DFT results

Calculations on the neutral Hf_i defect in Hf3NbO8 (No. 25) (24-atom cell, from the pure elements) with GGA-PBE (remark: doubtful) yield an E_form of 3.21 eV.
Calculations on the Ag_Fe defect in CdI2-type iron(II) bromide (11.1% Ag) with rev-vdW-DF2 yield a length of lattice vector a of 3.717 Å, a lattice parameter c of 6.222 Å, an average distance from the dopant site to its 6 nearest neighbors of 2.774 Å and a change in cell volume per atom of 2.501 %.
Calculations on GaAl4As4Sb(11-20) (No. 160) (4.1 Å film) with GGA-PBE yield a CBM depth below vacuum of 3.69 eV.
Calculations on α-lanthanum dicarbide(1 1 0) (13.8 Å film) with GGA-PBEsol yield a mean NN distance of 1.737 Å, a slab thickness between the outermost nuclei of 11.07 Å and a shortest nearest-neighbor distance of 1.289 Å.
Calculations on covellite copper(II) sulfide(0001) (No. 194) (21.6 Å film) with GGA-PBEsol yield a mean NN distance of 2.197 Å, a slab thickness between the outermost nuclei of 18.87 Å and a shortest nearest-neighbor distance of 2.109 Å.
Measurements on W (Im-3m) find a volume of 15.85 Å³/atom (diffraction). Calculations on tungsten (W) with revPBE yield an atomic volume of 16.4 Å^3/atom.
With GGA-PBE, we obtain for the neutral V_Ce defect in CeAgZnAs2 (No. 156) (30-atom cell) a total spin moment per cell of 2 μB and a highest spin moment of any atom of 0.709 μB.
Calculations on PdNi2(10-10) (No. 164) (4.6 Å film) with GGA-PBE yield a net magnetic moment μ of 0.63 μB per atom.